Compound & Space group & Case & Functional & Remark & Result & measured \\
\hline
AgNCO & Cmcm, #63 & - & HSE06+D3 & doubtful: it relaxed to a cell whose proportions differ from the given one's by over 8% & atomic volume 15.9 Å³ per atom & - \\
thallium indium selenide TlInSe & C2/m, #12 & under biaxial strain of +1.5% in the (001) plane & GGA-PBEsol & - & density of states within about 0.2 eV of the Fermi energy 0.247 states/eV per atom; strain energy 0.737 meV/atom; average of the two in-plane principal stresses (tension taken as positive) 0.357 GPa & - \\
V$_{2}$Nb$_{2}$S$_{5}$Se$_{3}$ & Pm, #6 & AFM, alternating (001) planes & r2SCAN+D3(BJ) & - & magnetic moment 0.01 Bohr magnetons per atom & - \\
niobium telluride Nb$_{5}$Te$_{4}$ & I4/m, #87 & under +3.38% shear between [001] and [100] & BEEF-vdW & - & density of states within about 0.2 eV of the Fermi energy 0.632 states/eV per atom & - \\
barium vanadium oxide Ba$_{2}$VO$_{3}$ & C2/m, #12 & in the Sr$_{2}$VO$_{3}$ lattice & AM05 & - & highest spin magnetic moment among all atomic sites 2.061 μ_B & - \\
GeSi$_{7}$C$_{2}$ & Imm2, #44 & under +0.75% shear between [010] and [001] & HSE12s & - & computed energy gap 0.00 eV & - \\
intermetallic W$_{2}$Ru$_{5}$Ni & Amm2, #38 & - & LDA & - & density of states within about 0.2 eV of the Fermi energy 0.695 states/eV per atom & - \\
Cd$_{3}$ZnTe$_{2}$Se$_{2}$ & Pm, #6 & 58% unlike-species pairs, P1 ordering & GGA-PBEsol & - & formation energy -0.47 eV atom⁻¹ & - \\
Mg2PbZnS4 & Pm & - & GGA-PBEsol & - & median ħω of optical transitions 5.112 eV & - \\
Hf5AlRh4 & P4/mmm & at 3 GPa & BEEF-vdW & - & density of states within about 0.2 eV of the Fermi energy 0.797 states/eV per atom & - \\
intermetallic MnFe$_{2}$PdPt$_{2}$ & P4mm, #99 & - & r2SCAN-L & not the ground state & density of states within about 0.2 eV of the Fermi energy 0.630 states/eV per atom; spin polarisation near the Fermi level -51.58 %; highest spin magnetic moment among all atomic sites 3.895 μ_B & - \\
Mo5CrN6 & C2/m & - & r²SCAN & - & magnetic moment 0.27 Bohr magnetons per atom & - \\
intermetallic LaAu$_{4}$Ga$_{3}$ & P4/mmm, #123 & - & GGA-PBEsol & - & bulk elastic modulus 105 GPa & - \\
thallium zinc fluoride Tl$_{2}$ZnF$_{4}$ & I4/mmm, #139 & - & r²SCAN & - & electron effective mass 0.46 mₑ & - \\
lead tantalum zirconium oxide Pb$_{3}$TaZr$_{2}$O$_{9}$ & P$\bar{3}$m1, #164 & in the Pb$_{3}$TaTi$_{2}$O$_{9}$ lattice & r²SCAN & - & mean nearest-neighbour distance 2.132 Å; mean bond length between the Zr site and its 6 nearest neighbours 2.019 Å & - \\
Cs4Ca4AsPSb2 & Aem2 & at 4.5 GPa & HSE & - & computed energy gap 2.36 eV & - \\
lanthanum oxybromide (LaOBr) & P4/nmm, #129 & - & PET-OMAD-S+D3(BJ) (machine-learned potential) & doubtful: it relaxed to a cell whose proportions differ from the given one's by over 8% & atomic volume 20.4 Å³ per atom & volume 21.31 Å³/atom (diffraction) \\
BaBiF6 & R-3m & at 2 GPa & GGA-PBEsol & - & density of states within about 0.2 eV of the Fermi energy 0.415 states/eV per atom & - \\
mercury gallium selenide HgGaSe$_{2}$ & I4/mcm, #140 & under 8 GPa & optB88-vdW & - & computed energy gap 0.00 eV & - \\
fct iron platinum & - & - & r²SCAN & - & length of lattice vector a 2.731 Å; lattice constant c 3.728 Å; density 14.98 g/cm3; mean nearest-neighbour distance 2.684 Å; minimum distance from Pt to any other atom 2.684 Å & a = 2.724, c = 3.72 Å (X-ray diffraction); FePt (tetraferroplatinum, tetragonal, P4/mmm): density 15.16 g/cm³ \\
Li2TlAsS4 & I-42m & +0.5% biaxial strain in the (100) plane & DD-r2SCANH & - & computed E$_{g}$^dir 2.920 eV; median ħω of optical transitions 7.152 eV & - \\
cesium tin triiodide (CsSnI$_{3}$) & Cmcm, #63 & - & evGW@r2SCAN & - & computed energy gap 3.13 eV & - \\
HfZrV$_{4}$Mo$_{2}$C$_{6}$ & Pm, #6 & - & r²SCAN & - & density 7.769 g/cm3; mean nearest-neighbour distance 2.103 Å; length of lattice vector a 5.274 Å; lattice parameter b 3.045 Å; lattice constant c 9.979 Å; ∠(a, c) of the conventional cell 100.4 deg & - \\
Sc$_{2}$GeAt$_{2}$ & R$\bar{3}$m, #166 & under biaxial strain of -1% in the (0001) plane & r2SCAN+D3(BJ) & - & strain energy 2.204 meV/atom; average of the two in-plane principal stresses (tension taken as positive) -1.059 GPa & - \\
AgSbTe & Pnma & - & r²SCAN & - & bulk elastic modulus 39 GPa & - \\
Cr$_{2}$OTeCl$_{2}$ & Pmmn, #59 & under 1 GPa & rVV10 & - & magnetic moment 1.04 Bohr magnetons per atom & - \\
intermetallic MgZrPd$_{2}$ & P4/mmm, #123 & - & PET-MAD-S 1.6 (machine-learned potential) & - & bulk elastic modulus 85 GPa & - \\
Ca2CdO2I2 & C2/m & - & HSE & - & optical absorption threshold at 10 per micron 4.661 eV; reflectance (589 nm) 12.81 %; refractive index at 589 nm 2.115; extinction coefficient at 589 nm 0.000; refractive index at 193 nm 2.719; extinction coefficient at 193 nm 1.104 & - \\
Hg$_{2}$Cd$_{4}$S$_{2}$Te$_{3}$Se & Cm, #8 & - & HSE & - & computed E$_{g}$^dir 0.433 eV & - \\
barium gold phosphide BaAuP & I$\bar{4}$m2, #119 & - & HISS & - & lowest optical phonon frequency at Γ (imaginary shown as negative) 47.86 cm^-1 & - \\
NiAu & R-3m & - & PBEsol+SOC & - & magnetic moment 0.20 Bohr magnetons per atom & - \\
lithium manganese copper oxide Li$_{14}$MnCuO$_{9}$ & P3, #143 & under biaxial strain of +2% in the (0001) plane & GGA-PBEsol & - & atomic volume 9.3 Å³ per atom & - \\